Calculated properties

With PET-OMAD-S (machine-learned potential), we obtain for CsNaS (space group R-3m) a V/N of 33.3 A^3/atom. In the lab, CsNaS (P4/nmm) shows a volume of 30.43 Å³/atom (diffraction).